First-principles data

Calculations on Ba$_4$PbTeSe$_4$ (No. 87) with r²SCAN+rVV10 yield a V/N of 35.9 Å^3/atom.

With r²SCAN+rVV10, we obtain for ordered Cd$_{0.5}$Zn$_{0.5}$In$_2$O$_4$ (No. 160) a V/N of 13.1 Å^3/atom.

Calculations on Pd$_3$Au (No. 139) with optB88-vdW yield a V/N of 16.1 Å^3/atom.

Calculations on AuCl (I41/amd) (+3% biaxial strain in the (001) plane) with GGA-PBEsol yield a V/N of 25.6 Å^3/atom.

Calculations on PtAu5 (C2/m) (at 12 GPa) with r²SCAN yield a V/N of 16.1 Å^3/atom.

Calculations on InAlS3 (R3m) (+0.75% biaxial strain in the (0001) plane) with DFT-LDA yield a V/N of 21.2 Å^3/atom.

With HSE, we obtain for SrMgPtGe$_2$ (No. 119) a V/N of 20.5 Å^3/atom.

Calculations on hexagonal La$_2$O$_3$ (under uniaxial strain of -3% in the [11$\bar{2}$0] direction) with optB88-vdW yield a V/N of 16.5 Å^3/atom. Experimentally, unstrained La2O3 (Ia-3) has a volume of 18.62 Å³/atom (diffraction).

Calculations on ZrTa$_2$AlC$_2$ (No. 194) with GGA-PBEsol yield a V/N of 13.7 Å^3/atom.

With r²SCAN+D3(BJ), we obtain for VTeSe (No. 10) a V/N of 23.2 Å^3/atom.

With HSE, we obtain for Ta$_4$CoSi (No. 97) (under uniaxial strain of +1.6% in the [110] direction) a V/N of 15.8 Å^3/atom.

With MS1, we obtain for Zn3BeN2O (P4/mmm) (remark: doubtful: the cell isn't fully relaxed) a V/N of 10.3 Å^3/atom.

With PET-MAD-S 1.6 (machine-learned potential), we obtain for Zr$_2$Bi (No. 139) a V/N of 24.0 Å^3/atom.

Calculations on TiCoAl$_2$ (No. 65) with GGA-PBEsol (remark: doubtful: it relaxed to a cell whose proportions differ from the given one's by over 8%) yield a V/N of 13.5 Å^3/atom.

With PET-OMAD-S (machine-learned potential), we obtain for ordered Nb$_2$Ge$_{0.5}$Si$_{0.5}$N (No. 187) a V/N of 13.6 Å^3/atom.

Calculations on LiCuInAlSe$_4$ (No. 82) with WC yield a V/N of 23.7 Å^3/atom.

With rVV10, we obtain for ordered Hf$_{0.2}$Zr$_{0.8}$S$_2$ (No. 12) a V/N of 23.0 Å^3/atom.

With HSE, we obtain for Nb$_2$CrMn (No. 225) (under uniaxial strain of +1% in the [001] direction) a V/N of 14.3 Å^3/atom.

With HISS, we obtain for Nd3SrN (Pm-3m) (remark: doubtful: the cells may be in different spin or electronic states, so their differences needn't come from the stated change) a V/N of 29.0 Å^3/atom.

Calculations on Ag$_2$HgSnS$_4$ (No. 121) (under uniaxial strain of +1% in the [001] direction) with GGA-PBEsol yield a V/N of 23.9 Å^3/atom.

With MS2, we obtain for GaAlB2P4 (Amm2) a V/N of 15.8 Å^3/atom.

Calculations on BaNiBiO$_6$ (No. 149) with HSE yield a V/N of 15.2 Å^3/atom.

With r²SCAN+SOC, we obtain for TiTaSi$_2$ (No. 10) a V/N of 15.3 Å^3/atom.

With rVV10, we obtain for GaS (No. 166) a V/N of 22.5 Å^3/atom. When GaS (P63/mmc) is measured, the volume is 21.57 Å³/atom (diffraction).

Calculations on In5NP2As2 (R3m) (-2.4% biaxial strain in the (0001) plane) with GGA-PBEsol yield a V/N of 23.6 Å^3/atom.

Calculations on CuY3N (Pm-3m) with HSE yield a V/N of 21.4 Å^3/atom.

Calculations on Ti$_3$TaIn$_2$ (No. 123) (5 GPa) with r²SCAN yield a V/N of 17.8 Å^3/atom.

Calculations on Ti3InN (Cmmm) with r²SCAN yield a V/N of 15.3 Å^3/atom.

With GFN1-xTB (tight binding), we obtain for ZrSSe (No. 62) (remark: doubtful: it relaxed to a cell whose proportions differ from the given one's by over 8%) a V/N of 21.7 Å^3/atom.

Calculations on Mg2GeO4 (Fd-3m) (+1% biaxial strain in the (001) plane) with GGA-PBEsol yield a V/N of 10.2 Å^3/atom. Experimentally, unstrained Mg2GeO4 (Fd-3m) has a volume of 10.01 Å³/atom (diffraction).

Calculations on MgInAlO4 (R3m) (+1% uniaxial strain along [0001]) with r²SCAN yield a V/N of 11.2 Å^3/atom.

Calculations on Ti2PtAuIn2 (P-6m2) with GGA-PBEsol yield a V/N of 17.5 Å^3/atom.